According to HSE, K2Al2Se3Te in C2 (on the lattice of Ag2Al2Se3Te) has a calculated minimum direct band gap of 3.592 eV. According to PBEsol0, MgCd₃STe₃ in No. 38 has a calculated minimum direct band gap of 2.033 eV. According to HSE, AlN in Fm-3m (-3% biaxial strain in the (110) plane) has a calculated minimum direct band gap of 7.740 eV. Measurements on AlN (F-43m) find a smallest direct gap of 5.93 eV (film, spectroscopic ellipsometry). According to M08-HX, GaAl₂P₂As in No. 119 (+4.5% [110] uniaxial strain) has a calculated minimum direct band gap of 4.400 eV.